K4PtPd in R-3m | PBE (remark: doubtful: it includes the strain energy of another functional's geometry) | formation enthalpy: 0.04 eV per atom
Pb2ZrSnO6 in Pmm2 | MACE-MPA-0 (machine-learned potential) | cell volume per atom: 14.7 Å³/atom
Co2Pd3Si10 in I4/mmm, -0.8% (001) biaxial strain | PBEsol | cell length a: 3.790 Å | c-axis lattice parameter: 29.79 Å | crystal density: 5.573 g/cm3 | mean distance to the closest neighbouring atom: 2.377 Å | minimum first-shell coordination distance d_min of Co: 2.279 Å | longest center-to-vertex distance in the Co coordination polyhedron: 2.331 Å
NbO2 in I41/amd | RPBE | cell volume per atom: 12.3 Å³/atom [experiment: NbO2 (I41/a): volume = 11.59 Å³/atom (diffraction)]
AlB2N2P in Imm2, -3.6% biaxial strain in the (001) plane, other dimensions held | PBE+D3(BJ) | density of states within about 0.2 eV of the Fermi energy: 0.096 states/eV per atom
TlInP2 in R3m, (11-20) in-plane biaxial strain of +2%, no out-of-plane cell relaxation | MACE-MPA-0+D3(BJ) (machine-learned potential) (remark: without LO-TO splitting) | top zone-centre optical mode: 305 1/cm
Cr3Si-type Nb3Pt, -1.5% (111) biaxial strain | PET-OMAD-S (machine-learned potential) | strain energy: 6.114 meV atom⁻¹ | mean biaxial stress (tension positive): -3.915 GPa
PdNiGeSi in Pm | WC | density of states within about 0.4 eV of the Fermi energy: 0.289 states/eV per atom